Simulation summary

Calculations on orthorhombic CaInRh (space group No. 62) with MACE-MPA-0 (machine-learned potential) yield a bulk modulus of 64 GPa.
Calculations on tetragonal Cu₂FeNi (space group No. 119) with TASK yield a density of states within about 0.2 eV of the Fermi level of 0.632 states/eV per atom, a mean Fermi velocity of 3.265 10⁵ m/s, a spin polarisation near the Fermi level of -60.18 % and a largest spin moment on one atom of 3.324 μB.
When C4H10Cl2N6O4Zn (P21/c) is measured, the volume is 10.23 Å³/atom (diffraction). Calculations on monoclinic C₄H₁₀Cl₂N₆O₄Zn (space group No. 14) with DFT-PBEsol yield a volume of 10.5 Å³ per atom.
Calculations on orthorhombic ordered GaSb₀.₅As₀.₅ (space group No. 44) with DFT (LDA) (remark: doubtful: it includes the strain energy of another functional's geometry) yield a formation energy of -0.11 eV per atom.
Calculations on C2H6Cl5TaS (space group Cmc21) with r2SCAN+D3(BJ) yield a volume of 17.1 Å³ per atom.
Calculations on Li3BiO4 (space group I-43m) with DFT-HSE06 yield a volume of 10.2 Å³ per atom.
Calculations on rhombohedral CMoNZr (space group No. 160) with PET-MAD-S 1.6 (machine-learned potential) yield a formation energy of -0.85 eV per atom.
With DFT (LDA), we obtain for PbWSSe3 (space group Pm) a density of states within about 0.2 eV of the Fermi level of 0.272 states/eV per atom.
Calculations on orthorhombic CsPdRbSe₂ (space group No. 44) with DFT-r2SCAN yield an energy relative to the C2/m order with 71% unlike pairs of 0.902 meV/atom.
Calculations on cubic Br₆GeSr (space group No. 225) with HSE12 yield a computed band gap of 1.72 eV.
Calculations on ErTi3N4 (space group P63/mmc) with DFT-PBEsol yield a net magnetic moment of 0.30 μB per atom.
Calculations on monoclinic Co₃Fe₅Ni₆ (space group No. 8) with PET-OMat-S (machine-learned potential) yield a shear modulus (Hill average) of 60.26 GPa, a Young's modulus (Hill average) of 159.0 GPa, a Poisson's ratio (Hill average) of 0.319, a longitudinal speed of sound in a polycrystal of 5.131 km/s, a transverse speed of sound in a polycrystal of 2.644 km/s and an elastic Debye temperature of 394.9 K.